First-principles data

crystal & symmetry & case & theory & remark & highest optical phonon frequency at Γ [cm^-1] & measured \\
\hline
wurtzite indium nitride & - & - & DFT-PBE & without LO-TO splitting & 540 & InN (F-43m): highest zone-centre phonon = 457 cm⁻¹ (film, Raman scattering) \\
InGaPBi & #25 & - & DFT-PBEsol & without LO-TO splitting & 286 & - \\
hcp zinc & - & - & DFT-PBEsol & without LO-TO splitting & 140 & highest zone-centre phonon = 4.57 THz, or 152 cm⁻¹ (hcp, 80 K, Γ3+ mode) \\
Pt$_{2}$PdNiSi$_{4}$ & #6 & - & MACE-MPA-0 (machine-learned potential) & without LO-TO splitting & 392 & - \\
SnS$_{2}$ (tin disulfide) & #136 & - & DFT-PBE & without LO-TO splitting & 338 & SnS2 (P-3m1): highest zone-centre phonon = 339 cm⁻¹ (single crystal, room-temperature far-infrared reflectivity) \\
Mg$_{2}$AsI & #160 & at 2 GPa & PET-OMAD-S (machine-learned potential) & without LO-TO splitting & 353 & - \\
hcp gadolinium & #194 & - & DFT-PBEsol & without LO-TO splitting & 98 & - \\
CuAc$_{4}$HgGe$_{2}$ & #166 & - & PET-OMat-S (machine-learned potential) & without LO-TO splitting & 120 & - \\
cubic perovskite potassium niobate & - & - & SevenNet-0+D3(BJ) (machine-learned potential) & without LO-TO splitting & 470 & highest zone-centre phonon = 815 cm⁻¹ (cubic, 1180 K, LO3 mode, IR reflectance) \\
Zn$_{2}$PCl & #115 & - & SevenNet-0 (machine-learned potential) & without LO-TO splitting & 304 & - \\
Hf$_{2}$SnSiO$_{8}$ & #119 & +4.5% biaxial strain in the (100) plane, other dimensions held & DFT-r2SCAN & without LO-TO splitting & 856 & - \\
AgMn$_{4}$O$_{8}$ & #166 & - & PET-OMat-S (machine-learned potential) & without LO-TO splitting & 566 & - \\